Calculated properties

[r2SCAN meta-GGA] CsRbAgSbCl6 (F-43m, cubic): a-axis lattice constant = 10.65 Å, density = 3.630 g/cm3, ⟨d_NN⟩ = 2.872 Å
[MACE-MPA-0 (machine-learned potential)] MgSc4P4O (P-43m): elastic tensor component C11 = 26.55 GPa, elastic tensor component C12 = 112.1 GPa, elastic tensor component C44 = 23.67 GPa
[r2SCAN meta-GGA] C (Fd-3m) (remark: without LO-TO splitting): highest-frequency Γ mode without LO–TO splitting = 1323 1/cm [experiment: highest zone-centre phonon 1332.3 cm⁻¹ (diamond, Raman)]
[DFT (PBEsol)] MnRhNiSn (F-43m, cubic), under an applied pressure of 20 GPa: computed bandgap = 0.0 eV
[LDA (VWN)] Ti2W2NiCu3 (I4mm, tetragonal): computed bandgap = 0.0 eV
[DFT (PBE)] NaFeSn2O6 (C2/c, monoclinic), magnetic ordering: ferromagnetic: total magnetic moment per atom = 0.5 μB per atom
[DFT (PBE)] ordered Ba0.5Sr0.5RuO3 (P4/mmm, tetragonal), biaxially strained by -4.5% in the (001) plane: lattice strain perpendicular to the (001) planes = 5.697 %
[PET-OMat-S (machine-learned potential)] Ag3Cu3In2 (Pm, monoclinic): polycrystalline shear modulus in the Voigt-Reuss-Hill approximation = 23.77 GPa, Young's modulus (Voigt–Reuss–Hill average) = 65.57 GPa
[MACE-MPA-0 (machine-learned potential)] cubic Laves phase erbium dialuminide: V/N = 20 Å³ per atom
[DFT (PBEsol)] BaIrAgIn2 (I4mm, tetragonal), uniaxially strained by -1% along [110]: mean density of states in a window of roughly ±0.2 eV centred on E_F = 0.574 states/eV per atom, E(ε) − E(0) = 0.370 meV/atom, σ (uniaxial, tension positive) = -0.405 GPa
[r2SCAN meta-GGA] ordered PbZr0.5Hf0.5O3 (Pmm2, orthorhombic), biaxially strained by -1% in the (001) plane: first-shell Zr bond distance (max.) = 2.300 Å, lattice strain perpendicular to the (001) planes = 1.134 %
[DFT (PBE)] Ni2Cu9As3 (Amm2): V/N = 13 Å³ per atom
[SevenNet-0 (machine-learned potential)] ordered Hf0.6Zr0.4N (R-3m, rhombohedral): V/N = 12 Å³ per atom
[DFT (PBE)] HfSn2SiO8 (C2/m): computed bandgap = 2.1 eV
[PET-OMat-S (machine-learned potential)] Cd3SSeTe (P3m1, trigonal), +3% (0001) biaxial strain, out-of-plane dimension fixed: E(ε) − E(0) = 15.56 meV/atom, mean in-plane normal stress in the tension-positive convention = 2.541 GPa
[DFT (PBEsol)] ordered Sn0.5Si0.5O2 (C222_1, orthorhombic), biaxially strained by +1% in the (001) plane: first-shell O bond distance (max.) = 1.645 Å, lattice strain perpendicular to the (001) planes = -0.308 %
[DFT (PBE)] YSc4N5 (Immm), -3% biaxial strain in the (100) plane: first-shell Sc bond distance (max.) = 2.316 Å, lattice strain perpendicular to the (100) planes = 1.536 %
[rev-vdW-DF2] FeSe (iron selenide) (Cmme, orthorhombic), under an applied pressure of 1 GPa: a-axis lattice constant = 5.063 Å, length of lattice vector b = 5.159 Å, c-axis length = 5.464 Å, density = 6.275 g/cm3, ⟨d_NN⟩ = 2.325 Å, minimum first-shell coordination distance d_min of Fe = 2.325 Å [experiment: FeSe (Cmme): a = 5.309, b = 5.331, c = 5.487 Å (50 K, neutron powder diffraction, on the paper's own axes); FeSe (P4/nmm) at ambient pressure: density 6.7 g/cm³ (300 K)]
[r2SCAN meta-GGA] 2H Cu3Al martensite, biaxially strained by -3% in the (001) plane (remark: doubtful): E(ε) − E(0) = 18.31 meV/atom
[DFT-LDA] SrTaNb2O6 (Amm2, orthorhombic), biaxially strained by -1% in the (100) plane: a-axis lattice constant = 2.917 Å, length of lattice vector b = 11.50 Å, c-axis length = 7.216 Å, density = 7.551 g/cm3, ⟨d_NN⟩ = 2.018 Å, minimum first-shell coordination distance d_min of O = 1.907 Å
[DFT (PBEsol)] Ba6AgIn (P-6m2, hexagonal), under an applied pressure of 1 GPa (remark: doubtful): c-axis length = 5.855 Å, ⟨d_NN⟩ = 3.616 Å, minimum first-shell coordination distance d_min of In = 3.609 Å
[r2SCAN+rVV10] CrMoB8 (C2/m, monoclinic): mean density of states in a window of roughly ±0.2 eV centred on E_F = 0.095 states/eV per atom
[MS2] Cs2PbBrI5 (I4mm, tetragonal) (remark: doubtful: it includes the strain energy of another functional's geometry): enthalpy of formation = -1.0 eV per atom
[DFT (PBE)] ScInAl2O6 (R3), -1.5% uniaxial strain along [0001]: V/N = 10 Å³ per atom
[vdW-DF2] La2SnO4 (I4/mmm): mean density of states in a window of roughly ±0.2 eV centred on E_F = 0.368 states/eV per atom
[DFT-LDA] FeCoC2O6 (R-3), -1.6% biaxial strain in the (0001) plane: V/N = 9 Å³ per atom
[DFT (PBE)] TaVS5 (I4mm, tetragonal), under an applied pressure of 3 GPa: mean density of states in a window of roughly ±0.2 eV centred on E_F = 0.534 states/eV per atom
[PW91] Au6CSi2 (P-62m, hexagonal): computed bandgap = 0.0 eV
[DFT (PBE)] ordered Sn0.125Si0.375Ge0.5 (Pmm2, orthorhombic): a-axis lattice constant = 4.064 Å, length of lattice vector b = 8.146 Å, c-axis length = 5.747 Å, density = 4.307 g/cm3, ⟨d_NN⟩ = 2.457 Å, minimum first-shell coordination distance d_min of Sn = 2.612 Å
[rVV10] CdSnO2 (Cmc21): bulk modulus B_0 = 68 GPa
[DFT (PBEsol)] IrCo5 (Cmmm, orthorhombic): mean density of states in a window of roughly ±0.2 eV centred on E_F = 1.438 states/eV per atom, spin polarisation in the vicinity of the Fermi level = -29.20 %, highest spin magnetic moment among all atomic sites = 1.527 Bohr magnetons
[DFT (PBEsol)] SnBiSbTe4, 2D sheet, uniaxial ΔL/L_0 = +1% along the in-plane direction orthogonal to a shortest lattice vector: electron band mass = 0.10 m₀